Computed values

## C$_{8}$H$_{8}$O$_{2}$Te$_{2}$ [P$\bar{1}$]
rVV10 results
ΔH$_{f}$: -0.14 eV per atom

## YW$_{4}$Cu$_{3}$O$_{12}$ [Im$\bar{3}$]
HSE06 results
density of states within about 0.4 eV of the Fermi energy: 0.274 states/eV per atom

## Ag$_{2}$ZnSnS$_{3}$Te [Cm], +4.5% shear strain between [100] and [010]
HSE06 results
theoretical bandgap energy: 0.96 eV

## Y$_{3}$Cu$_{2}$In$_{3}$ [P$\bar{6}$2m]
WC results
density of states within about 0.2 eV of the Fermi energy: 0.600 states/eV per atom

## MgLa$_{4}$Ag$_{2}$Zn [R$\bar{3}$m]
r²SCAN+D3(BJ) results
density of states within about 0.2 eV of the Fermi energy: 1.030 states/eV per atom

## Zr$_{5}$GaGe$_{2}$ [I4/mcm]
PET-OMat-S (machine-learned potential) results
ΔH$_{f}$: -0.67 eV per atom

## Ca$_{3}$MgMo$_{4}$O$_{16}$ [C2], +1.5% shear strain between [001] and [010]
r2SCAN results
remark: doubtful
conduction-band effective mass: 5.12 m₀

## NbPt$_{5}$Zn$_{2}$ [I4/mmm], -2% biaxial strain in the (001) plane
MACE-MPA-0 (machine-learned potential) results
mean atomic volume: 15.1 Å³/atom

## Cs$_{3}$Rb$_{2}$CuBiSb [R3m], at 4 GPa
GLLB-SC results
directionally averaged hole effective mass (harmonic mean): 1.151 m₀

## high-temperature La$_{2}$WO$_{6}$
r2SCAN results
mean atomic volume: 15.1 Å³/atom
experiment: volume = 15.04 Å³/atom (298 K, diffraction)

## FePdCu$_{2}$ [I$\bar{4}$m2], spins parallel
LDA results
mean atomic volume: 11.9 Å³/atom

## P$_{2}$O$_{2}$Te [I4/mmm]
LDA results
density of states within about 0.2 eV of the Fermi energy: 0.214 states/eV per atom

## Y2ScHf3Ir6 [Immm]
MACE-MPA-0 (machine-learned potential) results
remark: doubtful: it relaxed to a cell whose proportions differ from the given one's by over 8%
ΔH$_{f}$: -0.86 eV per atom

## In2Au4SbAs [I4/mmm]
SCAN+rVV10 results
remark: doubtful
density of states within about 0.2 eV of the Fermi energy: 0.411 states/eV per atom

## LiSc$_{2}$NbO$_{6}$ [P2$_{1}$/c]
HSE06 results
average distance from the Sc site to its 8 nearest neighbors: 2.354 Å

## Ag$_{2}$ZnF$_{4}$ [I4/mmm]
BLYP results
conduction-band effective mass: 0.41 m₀